Compound & Case & Theory & Remark & Highest zone-center phonon frequency [cm-1] & lab value \\
\hline
wurtzite gallium antimonide & -0.5% [0001] uniaxial strain & DFT (PBE) & without LO-TO splitting & 214 & GaSb (F-43m): highest zone-centre phonon 226 cm⁻¹ (by Raman scattering, on a bulk sample) \\